First-principles data

Task: estimate the PBEsol+D3(BJ) result for GaSb-I.
Answer: bulk modulus 57 GPa
Measurements on GaSb (F-43m) find a bulk modulus of 56.1 GPa (4-coordinated).

Q: What does HSE06 hybrid DFT give for SrTiO3 (space group Amm2)?
A: The computed minimum direct energy gap is 4.029 eV.
Measurements on SrTiO3 (cubic perovskite) find a smallest direct gap of 3.75 eV (298 K, Gamma-Gamma).

Q: What does PET-OMAD-S (machine-learned potential) give for NaTl-type LiAl (+3% strain applied along the [001] axis)?
A: The E(ε) − E(0) is 1.719 meV per atom and the σ (uniaxial, tension positive) is 1.131 GPa.

Q: What does HSE06@PBE give for In2Al2BAs5 (space group Cm, #8) (biaxial ε_∥ = -3%, (001) plane)?
A: The computed band gap E_g is 1.09 eV.

Task: estimate the DFT (PBEsol) result for ordered Cd0.5Zn0.5Te (space group P3m1, #156).
Answer: orientationally averaged effective hole mass (harmonic average) 0.200 m0

Q: What does DFT (PBE) give for CoZrP2 (space group P4/nmm, #129)?
A: The second-order elastic constant C33 is 265.9 GPa, the second-order elastic constant C44 is 76.07 GPa, the Hill-averaged Poisson ratio is 0.274, the polycrystalline P-wave velocity is 6.693 km/s, the speed of sound (shear waves, polycrystal) is 3.736 km/s and the θ_D from the mean sound velocity is 508.9 K.

Q: What does DFT (PBEsol) give for MoFe2Al (space group I4/mmm, #139) (biaxial ε_∥ = +0.75%, (001) plane)?
A: The magnetic moment is 0.00 Bohr magnetons per atom.

Task: estimate the DFT (PBE) result for Zn3O4 (space group Fd-3m, #227) (biaxial ε_∥ = +2.4%, (111) plane).
Answer: density of states within about 0.4 eV of the Fermi energy 0.832 states/eV per atom

Q: What does MACE-MPA-0 (machine-learned potential) give for BaSrHf2O6 (space group P4/mmm, #123)?
A: The formation energy is -3.52 eV per atom.

Task: estimate the DFT (PBEsol) result for ordered AlP0.5As0.5 (space group R3m, #160).
Answer: volume per atom 21.7 Å³/atom

Q: What does DFT-LDA give for PdNi3Si4 (space group Pm, #6) (biaxially strained by +3% in the (001) plane, cell otherwise fixed)?
A: The computed band gap E_g is 0.00 eV.

Q: What does CHGNet 0.3.0 (machine-learned potential) give for Os (space group P63/mmc) (at 6 GPa)?
A: The volume per atom is 14.1 Å³/atom.
In experiments on Os (P63/mmc) at ambient pressure, the volume is 13.99 Å³/atom (diffraction).